r2SCAN+U run on CaCo3V4O12 (space group P1) finished: 24 component of the elastic stiffness tensor in Voigt notation = 3.9 GPa, 25 component of the elastic stiffness tensor in Voigt notation = -1.0 GPa, 26 component of the elastic stiffness tensor in Voigt notation = 10.0 GPa, 34 component of the elastic stiffness tensor in Voigt notation = -4.4 GPa, 35 component of the elastic stiffness tensor in Voigt notation = 12.7 GPa, 36 component of the elastic stiffness tensor in Voigt notation = -12.2 GPa
r2SCAN+rVV10 run on triclinic C8H7Cl2N3S (space group P-1, #2) finished: 11 component of the elastic stiffness tensor in Voigt notation = 13.9 GPa, 12 component of the elastic stiffness tensor in Voigt notation = 7.2 GPa, 13 component of the elastic stiffness tensor in Voigt notation = 10.3 GPa, 22 component of the elastic stiffness tensor in Voigt notation = 23.8 GPa, 23 component of the elastic stiffness tensor in Voigt notation = 10.6 GPa, 33 component of the elastic stiffness tensor in Voigt notation = 23.1 GPa
r2SCAN+rVV10 run on triclinic Na2Ir(OH)6 (space group P-1, #2) finished: 44 component of the elastic stiffness tensor in Voigt notation = 26.1 GPa, 55 component of the elastic stiffness tensor in Voigt notation = 19.9 GPa, 66 component of the elastic stiffness tensor in Voigt notation = 21.8 GPa, 14 component of the elastic stiffness tensor in Voigt notation = 0.6 GPa, 15 component of the elastic stiffness tensor in Voigt notation = 3.3 GPa, 16 component of the elastic stiffness tensor in Voigt notation = -0.5 GPa
r2SCAN+U run on triclinic LiCrMo2O8 (space group P-1, #2) finished: 44 component of the elastic stiffness tensor in Voigt notation = 27.5 GPa, 55 component of the elastic stiffness tensor in Voigt notation = 39.6 GPa, 66 component of the elastic stiffness tensor in Voigt notation = 31.5 GPa, 14 component of the elastic stiffness tensor in Voigt notation = 8.6 GPa, 15 component of the elastic stiffness tensor in Voigt notation = 2.2 GPa, 16 component of the elastic stiffness tensor in Voigt notation = -6.1 GPa
r²SCAN run on hexagonal Sc2Mn3Rh (space group P6_3/mmc, #194) finished: 11 component of the elastic stiffness tensor in Voigt notation = 150 GPa, 12 component of the elastic stiffness tensor in Voigt notation = 53.7 GPa, 13 component of the elastic stiffness tensor in Voigt notation = 57.3 GPa, 33 component of the elastic stiffness tensor in Voigt notation = 202 GPa, 44 component of the elastic stiffness tensor in Voigt notation = 62.8 GPa
r²SCAN run on rhombohedral V2Ni3Si (space group R-3m, #166) finished: 11 component of the elastic stiffness tensor in Voigt notation = 366 GPa, 12 component of the elastic stiffness tensor in Voigt notation = 104 GPa, 13 component of the elastic stiffness tensor in Voigt notation = 109 GPa, 33 component of the elastic stiffness tensor in Voigt notation = 414 GPa, 44 component of the elastic stiffness tensor in Voigt notation = 119 GPa, 14 component of the elastic stiffness tensor in Voigt notation = 7.7 GPa
r²SCAN run on Ag3Zn4Al2 (space group C2/m) finished: 46 component of the elastic stiffness tensor in Voigt notation = 25.9 GPa
r²SCAN run on monoclinic Ag8ZnGa2 (space group C2/m, #12) finished: 44 component of the elastic stiffness tensor in Voigt notation = 45.8 GPa, 55 component of the elastic stiffness tensor in Voigt notation = 14.6 GPa, 66 component of the elastic stiffness tensor in Voigt notation = 42.5 GPa, 15 component of the elastic stiffness tensor in Voigt notation = -11.5 GPa, 25 component of the elastic stiffness tensor in Voigt notation = -1.5 GPa, 35 component of the elastic stiffness tensor in Voigt notation = 10.2 GPa
r²SCAN run on monoclinic AuInP2 (space group C2/m, #12) finished: 11 component of the elastic stiffness tensor in Voigt notation = 235 GPa, 12 component of the elastic stiffness tensor in Voigt notation = 23.2 GPa, 13 component of the elastic stiffness tensor in Voigt notation = 36.9 GPa, 22 component of the elastic stiffness tensor in Voigt notation = 140 GPa, 23 component of the elastic stiffness tensor in Voigt notation = 38.7 GPa, 33 component of the elastic stiffness tensor in Voigt notation = 75.3 GPa
r²SCAN run on monoclinic CsAsF4 (space group P2_1, #4) finished: 44 component of the elastic stiffness tensor in Voigt notation = 2.7 GPa, 55 component of the elastic stiffness tensor in Voigt notation = 5.9 GPa, 66 component of the elastic stiffness tensor in Voigt notation = 9.4 GPa, 15 component of the elastic stiffness tensor in Voigt notation = 2.4 GPa, 25 component of the elastic stiffness tensor in Voigt notation = -0.1 GPa, 35 component of the elastic stiffness tensor in Voigt notation = 5.4 GPa
r2SCAN+rVV10 run on monoclinic La6SnAs2Se3 (space group C2/m, #12) finished: 11 component of the elastic stiffness tensor in Voigt notation = 151 GPa, 12 component of the elastic stiffness tensor in Voigt notation = 23.3 GPa, 13 component of the elastic stiffness tensor in Voigt notation = 25.9 GPa, 22 component of the elastic stiffness tensor in Voigt notation = 118 GPa, 23 component of the elastic stiffness tensor in Voigt notation = 64.5 GPa, 33 component of the elastic stiffness tensor in Voigt notation = 111 GPa
r²SCAN run on monoclinic HfTi2NiPd3As4 (space group Pm, #6) finished: 46 component of the elastic stiffness tensor in Voigt notation = -1.5 GPa
r²SCAN run on BiScO3 (space group Pnma) finished: 11 component of the elastic stiffness tensor in Voigt notation = 219 GPa, 12 component of the elastic stiffness tensor in Voigt notation = 81.5 GPa, 13 component of the elastic stiffness tensor in Voigt notation = 55.6 GPa, 22 component of the elastic stiffness tensor in Voigt notation = 192 GPa, 23 component of the elastic stiffness tensor in Voigt notation = 39.4 GPa, 33 component of the elastic stiffness tensor in Voigt notation = 147 GPa
r2SCAN+rVV10 run on monoclinic La4Sb2PN2 (space group C2/m, #12) finished: 44 component of the elastic stiffness tensor in Voigt notation = 33.5 GPa, 55 component of the elastic stiffness tensor in Voigt notation = 13.1 GPa, 66 component of the elastic stiffness tensor in Voigt notation = 36.6 GPa, 15 component of the elastic stiffness tensor in Voigt notation = 8.7 GPa, 25 component of the elastic stiffness tensor in Voigt notation = 0.1 GPa, 35 component of the elastic stiffness tensor in Voigt notation = 3.0 GPa
r2SCAN+U run on monoclinic Zn2TaMoO6 (space group P2_1/m, #11) finished: 46 component of the elastic stiffness tensor in Voigt notation = -8.1 GPa
r2SCAN+rVV10 run on tetragonal Ba2Bi4Sb (space group I4/mmm, #139) finished: 11 component of the elastic stiffness tensor in Voigt notation = 79.3 GPa, 12 component of the elastic stiffness tensor in Voigt notation = 19.6 GPa, 13 component of the elastic stiffness tensor in Voigt notation = 27.3 GPa, 33 component of the elastic stiffness tensor in Voigt notation = 56.1 GPa, 44 component of the elastic stiffness tensor in Voigt notation = 17.4 GPa, 66 component of the elastic stiffness tensor in Voigt notation = 7.3 GPa
r2SCAN+rVV10 run on triclinic C26H22N4O6 (space group P-1, #2) finished: 44 component of the elastic stiffness tensor in Voigt notation = 9.8 GPa, 55 component of the elastic stiffness tensor in Voigt notation = 4.8 GPa, 66 component of the elastic stiffness tensor in Voigt notation = 5.2 GPa, 14 component of the elastic stiffness tensor in Voigt notation = -0.7 GPa, 15 component of the elastic stiffness tensor in Voigt notation = 2.1 GPa, 16 component of the elastic stiffness tensor in Voigt notation = 0.5 GPa
r²SCAN run on orthorhombic Sr3Mg4Sn4 (space group Immm, #71) finished: 44 component of the elastic stiffness tensor in Voigt notation = 32.0 GPa, 55 component of the elastic stiffness tensor in Voigt notation = 30.1 GPa, 66 component of the elastic stiffness tensor in Voigt notation = 43.9 GPa
r²SCAN run on monoclinic Y2Ni (space group C2/m, #12) finished: 46 component of the elastic stiffness tensor in Voigt notation = -1.3 GPa
r2SCAN+rVV10 run on Sn3O4 (space group P21/c) finished: 44 component of the elastic stiffness tensor in Voigt notation = 75.4 GPa, 55 component of the elastic stiffness tensor in Voigt notation = 28.5 GPa, 66 component of the elastic stiffness tensor in Voigt notation = 35.2 GPa, 15 component of the elastic stiffness tensor in Voigt notation = 2.6 GPa, 25 component of the elastic stiffness tensor in Voigt notation = 10.0 GPa, 35 component of the elastic stiffness tensor in Voigt notation = -16.1 GPa
r2SCAN+U run on triclinic MnV(PO4)2F2 (space group P-1, #2) finished: 45 component of the elastic stiffness tensor in Voigt notation = 19.6 GPa, 46 component of the elastic stiffness tensor in Voigt notation = -9.7 GPa, 56 component of the elastic stiffness tensor in Voigt notation = -1.4 GPa
r²SCAN run on orthorhombic Y3Ag3Zn8 (space group Immm, #71) finished: 44 component of the elastic stiffness tensor in Voigt notation = 40.6 GPa, 55 component of the elastic stiffness tensor in Voigt notation = 28.2 GPa, 66 component of the elastic stiffness tensor in Voigt notation = 49.9 GPa
r2SCAN+rVV10 run on monoclinic Cr2TiSe6 (space group C2/m, #12) finished: 44 component of the elastic stiffness tensor in Voigt notation = 20.9 GPa, 55 component of the elastic stiffness tensor in Voigt notation = 23.7 GPa, 66 component of the elastic stiffness tensor in Voigt notation = 15.7 GPa, 15 component of the elastic stiffness tensor in Voigt notation = 9.2 GPa, 25 component of the elastic stiffness tensor in Voigt notation = 0.5 GPa, 35 component of the elastic stiffness tensor in Voigt notation = 16.9 GPa
r2SCAN+rVV10 run on triclinic C2H6N8O5 (space group P-1, #2) finished: 44 component of the elastic stiffness tensor in Voigt notation = 4.8 GPa, 55 component of the elastic stiffness tensor in Voigt notation = 7.4 GPa, 66 component of the elastic stiffness tensor in Voigt notation = 12.3 GPa, 14 component of the elastic stiffness tensor in Voigt notation = -1.0 GPa, 15 component of the elastic stiffness tensor in Voigt notation = -0.6 GPa, 16 component of the elastic stiffness tensor in Voigt notation = 4.4 GPa
r²SCAN run on hexagonal MgAgIn (space group P-62m, #189) finished: 11 component of the elastic stiffness tensor in Voigt notation = 113 GPa, 12 component of the elastic stiffness tensor in Voigt notation = 43.8 GPa, 13 component of the elastic stiffness tensor in Voigt notation = 43.7 GPa, 33 component of the elastic stiffness tensor in Voigt notation = 73.4 GPa, 44 component of the elastic stiffness tensor in Voigt notation = 3.4 GPa
r²SCAN run on monoclinic LiBa2ReN4 (space group P2_1/m, #11) finished: 46 component of the elastic stiffness tensor in Voigt notation = 4.8 GPa
r2SCAN+rVV10 run on Sn4BiSb3 (space group Pm-3m) finished: 11 component of the elastic stiffness tensor in Voigt notation = 137 GPa, 12 component of the elastic stiffness tensor in Voigt notation = 20.0 GPa, 44 component of the elastic stiffness tensor in Voigt notation = 17.7 GPa
r²SCAN run on Sr2CaF6 (space group Immm) finished: 11 component of the elastic stiffness tensor in Voigt notation = 125 GPa, 12 component of the elastic stiffness tensor in Voigt notation = 49.3 GPa, 13 component of the elastic stiffness tensor in Voigt notation = 59.4 GPa, 22 component of the elastic stiffness tensor in Voigt notation = 141 GPa, 23 component of the elastic stiffness tensor in Voigt notation = 48.7 GPa, 33 component of the elastic stiffness tensor in Voigt notation = 127 GPa
r²SCAN run on WFePd4 (space group P4/mmm) finished: 11 component of the elastic stiffness tensor in Voigt notation = 353 GPa, 12 component of the elastic stiffness tensor in Voigt notation = 106 GPa, 13 component of the elastic stiffness tensor in Voigt notation = 152 GPa, 33 component of the elastic stiffness tensor in Voigt notation = 284 GPa, 44 component of the elastic stiffness tensor in Voigt notation = 97.4 GPa, 66 component of the elastic stiffness tensor in Voigt notation = 40.4 GPa
r2SCAN+rVV10 run on monoclinic C14H12CuN4O4 (space group C2/c, #15) finished: 44 component of the elastic stiffness tensor in Voigt notation = 13.0 GPa, 55 component of the elastic stiffness tensor in Voigt notation = 4.5 GPa, 66 component of the elastic stiffness tensor in Voigt notation = 10.9 GPa, 15 component of the elastic stiffness tensor in Voigt notation = 4.3 GPa, 25 component of the elastic stiffness tensor in Voigt notation = -0.2 GPa, 35 component of the elastic stiffness tensor in Voigt notation = -1.9 GPa
r²SCAN run on Mo5SiB2 T2 phase finished: 11 component of the elastic stiffness tensor in Voigt notation = 501 GPa, 12 component of the elastic stiffness tensor in Voigt notation = 173 GPa, 13 component of the elastic stiffness tensor in Voigt notation = 199 GPa, 33 component of the elastic stiffness tensor in Voigt notation = 422 GPa, 44 component of the elastic stiffness tensor in Voigt notation = 176 GPa, 66 component of the elastic stiffness tensor in Voigt notation = 148 GPa; vs experiment: C11 480 GPa (single crystal), C12 166 GPa (single crystal), C13 197 GPa (single crystal), C33 415 GPa (single crystal), C44 174 GPa (single crystal), C66 143 GPa (single crystal)
r2SCAN+rVV10 run on monoclinic Sb2Se (space group C2/m, #12) finished: 46 component of the elastic stiffness tensor in Voigt notation = 4.7 GPa